{"formula": "ZrCrN2", "sg": "P4/mmm", "xc": "DFT-LDA", "N(E) within ~0.2 eV of EF [states/eV per atom]": 0.342, "Fermi velocity averaged over the Fermi surface [10⁵ m/s]": 5.961, "spin polarization near the Fermi level [%]": 17.95, "maximum site-projected spin moment [μ_B]": 2.823}
{"formula": "trigonal YbReMnSb2", "sg": "No. 156", "case": "at p = 4 GPa", "xc": "GGA-PBE", "cell length a [Å]": 3.899, "unit-cell parameter c [Å]": 8.336, "D_calc [g/cm³]": 9.953, "average distance from each atom to its closest neighbor [Å]": 2.703, "shortest Sb–X distance (X in the first shell) [Å]": 2.642, "longest Sb bond length in the first coordination shell [Å]": 2.717}
{"formula": "wurtzite gallium phosphide", "xc": "PET-MAD-S 1.6 (machine-learned potential)", "mean atomic volume [Å^3/atom]": 20.2, "measured": "GaP (F-43m): volume 20.24 Å³/atom (diffraction)"}
{"formula": "orthorhombic NbAlCoNi", "sg": "No. 47", "xc": "GGA-PBEsol", "remark": "without LO-TO splitting", "top zone-centre optical mode [1/cm]": 317}